Simulation summary

We ran PET-OMat-S (machine-learned potential) on ordered Hf₀.₅Ti₀.₅N [P4/mmm] (+3% biaxial strain in the (001) plane, other dimensions held) and found that its lowest optical phonon at the zone centre (negative if imaginary) is 180.5 cm⁻¹.
We ran PBE on ReO3 [P6322] (+1.5% biaxial strain in the (0001) plane) and found that its theoretical band gap is 0.00 eV. As measured, unstrained ReO3 (Pm-3m) has a band gap of 0 eV (a metal, no gap).